Computed values

- NbMnRuIr (space group F-43m), +0.5% biaxial strain in the (111) plane: DFT (PBEsol) average volume per atom 14.7 Å^3/atom
- monoclinic NaAlP2Se6 (space group No. 5): r2SCAN+D3(BJ)-ATM average volume per atom 24.4 Å^3/atom
- rhombohedral Nb2Cr3Mo (space group No. 166): HSE06 hybrid DFT average volume per atom 14.4 Å^3/atom
- orthorhombic TaPd5 (space group No. 65): r2SCAN+D3(BJ)+SOC average volume per atom 14.9 Å^3/atom
- tetragonal TaVWRu (space group No. 99): HSE06 hybrid DFT average volume per atom 15.0 Å^3/atom
- cubic Y2Sc6O (space group No. 225): DFT (PBEsol) average volume per atom 22.4 Å^3/atom
- orthorhombic HfTaW2Si2 (space group No. 42): OFR2 average volume per atom 15.5 Å^3/atom
- rhombohedral InGaY2N4 (space group No. 160): DFT-LDA average volume per atom 15.2 Å^3/atom
- Cd3Hg2S4Te (space group Imm2), +1.5% biaxial strain in the (100) plane: HISS+SOC average volume per atom 27.2 Å^3/atom
- scheelite HfGeO4, +1.2% biaxial strain parallel to (001): AM05 average volume per atom 10.5 Å^3/atom [experiment: unstrained HfGeO4 (I41/a): volume = 10.34 Å³/atom (diffraction)]
- tetragonal Cd2SeTe (space group No. 122), under 0.5 GPa: r2SCAN meta-GGA average volume per atom 31.6 Å^3/atom
- orthorhombic Au2SiSe3 (space group No. 44): DFT-LDA average volume per atom 23.6 Å^3/atom
- monoclinic Ti2SSe3 (space group No. 6), uniaxial [100] strain of -3%: rVV10 average volume per atom 21.3 Å^3/atom
- hexagonal ZrAuGa (space group No. 186): PET-OMat-S (machine-learned potential) average volume per atom 18.9 Å^3/atom
- MgCdZn2S4 (space group I-42m): vdW-DF2 average volume per atom 23.6 Å^3/atom
- hexagonal LaCuSb (space group No. 194): DFT-LDA average volume per atom 23.3 Å^3/atom